| Crystal | Symmetry | System | experiment | Method | Remark | Result |
|---|---|---|---|---|---|---|
| SrPdRuGe2 (100) surface | I-4m2, no. 119 | film thickness 6.3 Å | - | r2SCAN+SOC | doubtful: it includes the strain energy of another functional's geometry | E_surf 1.4 J/m2 |
| Hf3Ti2Sb3 | P63/mcm, no. 193 | neutral point defect Sb_Ti, 32-atom supercell | - | r2SCAN+SOC | - | near-Fermi-level density of states (DOS, window half-width ≈ 0.4 eV) 0.711 states/eV per atom |
| Cu2InSn | Pmmn | (100) surface, 4.1 Å film | - | HISS+SOC | doubtful: it includes the strain energy of another functional's geometry | E_surf 0.9 J/m2 |
| Ir3PtAl4 | P4/mmm, no. 123 | - | - | vdW-DF2 | - | near-Fermi-level density of states (DOS, window half-width ≈ 0.4 eV) 0.203 states/eV per atom |
| BeZn2STe2 | P63mc | (10-10) surface, 10.4 Å film | - | DFT (r2SCAN) | - | IP 5.3 eV |
| TaWCr2 | Fm-3m, no. 225 | - | - | MACE-MPA-0 (machine-learned potential) | - | lowest optical-branch frequency at the BZ center (negative for an imaginary mode) 144.0 cm^-1 |
| Y2Si2O7 | P21/m | La substituting for Y, 1 in 8 | - | DFT (r2SCAN) | doubtful: the cell isn't fully relaxed | substitutional energy 0.4 eV |
| Co2ZnSn4 (10-11) surface | R-3m, no. 166 | film thickness 3.6 Å | - | HISS | - | calculated band gap 0.0 eV |
| La5AsP3Sb | Cm | - | - | MACE-MPA-0 (machine-learned potential) | - | volume per atom 30 Å^3/atom |
| SrLa2InN | P2/m, no. 10 | point defect Ge_In, 1 out of 6 | - | DFT (r2SCAN) | - | near-Fermi-level density of states (DOS, window half-width ≈ 0.4 eV) 0.425 states/eV per atom |
| Sr2NF | - | slab cut parallel to the (001) plane, thickness ≈ 13 Å, H substituted for the outermost F | - | SG4 | - | CBM depth below vacuum 1.1 eV |
| Cd3Hg2S2Te3 | R3m | (11-20) surface, 6.6 Å film | - | hybrid DFT (HSE06) | - | IP 5.8 eV |
| Zr2TiV6Mn3 | Immm, no. 71 | - | - | MACE-MPA-0 (machine-learned potential) | - | Debye temperature ΘD from the average sound velocity 337.8 K |
| rock-salt InAs | - | point defect Ta_In, 1 out of 16 | - | DFT (r2SCAN) | - | near-Fermi-level density of states (DOS, window half-width ≈ 0.4 eV) 0.432 states/eV per atom |
| Na3TaS4 | I-42m | - | - | DFT (PBEsol) | - | harmonic average of the effective mass of holes over crystal directions 3.447 m_e; Hill-averaged shear modulus GH 5.75 GPa; Young's modulus E in the Hill approximation 15.97 GPa; elastic stiffness coefficient c11 32.06 GPa; elastic stiffness coefficient c12 20.06 GPa |
| In2CdGa5Se6S2 | Cm, no. 8 | two widely spaced dopants | - | r2SCAN+D3(BJ) | doubtful: the reference from which the result counts may be unsound | E(pair) − E(isolated defects) 0.108 eV |
| NbVMn2 (110) surface | P4/mmm, no. 123 | film thickness 4.1 Å | - | DFT (PBEsol) | doubtful | near-Fermi-level density of states (DOS, window half-width ≈ 0.2 eV) 1.165 states/eV per atom; spin polarisation in the vicinity of the Fermi level -27.47 %; maximum site-projected spin moment 1.292 Bohr magnetons |
| Ti15In6Bi2As | Fmmm, no. 69 | - | - | DFT (r2SCAN) | - | theoretical density 7.187 g cm⁻³; mean distance to the closest neighbouring atom 2.875 Å; a-axis length 5.903 Å; cell parameter along the b axis 16.81 Å; unit-cell edge length c 17.69 Å; mean separation ⟨d⟩ between bismuth and its 12 closest neighbors 2.961 Å |
| ZrIn3 (100) surface | I4/mmm, no. 139 | film thickness 10.6 Å | - | hybrid DFT (HSE06) | - | work function 4.2 eV |
| Ga5N2P2As (100) surface | Imm2, no. 44 | film thickness 5.5 Å | - | DFT (PBEsol) | doubtful | work function 4.7 eV |
| Al8AsP3Sb4 | R-3m, no. 166 | - | - | DFT (r2SCAN) | - | enthalpy of formation -0.1 eV/atom |
| CoRh2S4 | Fd-3m, no. 227 | - | - | DFT (r2SCAN) | - | near-Fermi-level density of states (DOS, window half-width ≈ 0.4 eV) 0.605 states/eV per atom |
| Rb2KTeH | P4/mmm, no. 123 | point defect Bi_Te, 1 out of 8 | - | MS0 | doubtful: it includes the strain energy of another functional's geometry | substitutional energy 2.8 eV |
| LaLu2AlO6 (010) surface | Pmn21, no. 31 | film thickness 11.1 Å | - | hybrid DFT (HSE06) | - | E_surf 0.8 J/m2 |
| Cu4InSn2Bi | Pmm2, no. 25 | - | - | DFT (r2SCAN) | - | bulk elastic modulus 85 GPa |
| HZn2BO4 | P21 | neutral B vacancy, 32-atom cell | undoped HZn2BO4 (P21): band gap = 5.33 eV (powder, 295 K, diffuse reflectance) | DFT (r2SCAN) | - | calculated maximum gap around the Fermi energy 1.668 eV; calculated HOMO-LUMO energy gap ΔEHL 1.178 eV |
| BaVRuO6 | P312 | (11-20) surface, 5.1 Å film | - | DFT (r2SCAN) | not the ground state | E_surf 0.3 J/m2 |
| AuGeAs2 | I-42d | neutral Ge vacancy, 32-atom cell | - | BLYP | - | near-Fermi-level density of states (DOS, window half-width ≈ 0.4 eV) 0.490 states/eV per atom |
| Sc3FeSi3 | C2/m | Ti substituting for Sc (10-fold site), 1 in 18 | - | hybrid DFT (HSE06) | - | substitutional energy 0.4 eV |
| Ta2Nb5Co6 | R-3m | (10-11) surface, 12.6 Å film | - | DFT (r2SCAN) | - | work function 4.2 eV |
| Nb2MoSi2 | P4/mbm, no. 127 | neutral point defect Nb_Mo, 30-site supercell, all Δμ = 0 relative to the elemental phases | - | hybrid DFT (HSE06) | doubtful: it includes the strain energy of another functional's geometry | E_f -0.7 eV |
| Ca2Pt7GaP3 | I-4m2, no. 119 | - | - | r2SCAN-L | - | near-Fermi-level density of states (DOS, window half-width ≈ 0.4 eV) 0.342 states/eV per atom |